Calculated properties

* rock-salt caesium fluoride (space group Fm-3m): PBEsol, Reuss's bound at 300 K, on the crystal relaxed again in that bulk modulus B 22 GPa [measured: bulk modulus = 25 GPa]
* antiferroelectric potassium cyanide: PBE0 bulk modulus B 16 GPa [measured: KCN (cubic, Fm-3m): bulk modulus = 14.3 GPa (single crystal, 298 K, derived from single-crystal elastic constants)]
* TlCl (space group Pm-3m): LDA bulk modulus B 38 GPa [measured: bulk modulus = 24 GPa (adiabatic)]
* CuCrO2 (space group R-3m): revPBE+D3, Reuss's bound, as under hydrostatic pressure bulk modulus B 131 GPa [measured: bulk modulus = 156 GPa (delafossite, rhombohedral, powder, high-pressure XRD)]
* calcite-type iron(II) carbonate: revPBE+D3 (remark: D3 may have made this false) bulk modulus B 114 GPa [measured: bulk modulus = 117 GPa]
* sursassite (Mn<sub>2</sub>Al<sub>3</sub>Si<sub>3</sub>O<sub>11</sub>(OH)<sub>3</sub>): r²SCAN+rVV10 bulk modulus B 150 GPa
* ammonium chloride phase III: PBE0 bulk modulus B 23 GPa [measured: NH4Cl (solid, Pm-3m): bulk modulus = 18.2 GPa (single crystal, 300 K, from single-crystal elastic constants, cubic)]
* kagome metal CsTi<sub>3</sub>Bi<sub>5</sub>: vdW-DF3-opt2, Reuss's bound, as under hydrostatic pressure bulk modulus B 23 GPa
* rock-salt SrO (space group Fm-3m): rev-vdW-DF2 bulk modulus B 92 GPa [measured: bulk modulus = 88 GPa (ultrasonics)]
* pyrochlore-type lanthanum zirconium oxide: PBEsol, Reuss's bound at 300 K, on the crystal relaxed again in that bulk modulus B 162 GPa [measured: bulk modulus = 168 GPa (powder, synchrotron XRD in a diamond anvil cell)]
* Tl2SeO4 (space group Pnma): optB88-vdW bulk modulus B 29 GPa
* dicalcium cuprate (Ca<sub>2</sub>CuO<sub>3</sub>) (space group Immm): r2SCAN bulk modulus B 125 GPa
* titanium(III) oxide chloride (TiOCl) (space group Pmmn): rVV10, Reuss's bound, as under hydrostatic pressure bulk modulus B 34 GPa [measured: bulk modulus = 31 GPa (orthorhombic layered oxyhalide, ambient-pressure phase, 300 K, synchrotron x-ray powder diffraction)]
* D024 TiNi<sub>3</sub>: RPBE bulk modulus B 177 GPa
* barium magnesium tetrafluoride (BaMgF<sub>4</sub>) (space group Cmc2<sub>1</sub>): r2SCAN bulk modulus B 61 GPa [measured: bulk modulus = 60.65 GPa (orthorhombic, 293 K, adiabatic, Hill average of measured single-crystal constants, ultrasonic pulse)]
* MAX-phase Ti<sub>2</sub>GaN: HSE06+D3 bulk modulus B 199 GPa [measured: bulk modulus = 189 GPa (anvil cell compression)]